Calculated properties

Cs2TiF6 (space group P-3m1)
functional: DFT (PBEsol)
volume: 18.1 Å³/atom
expt.: volume 18.59 Å³/atom (295 K, diffraction)

ScFePd (space group Imma)
functional: DFT (PBE)
volume: 16.1 Å³/atom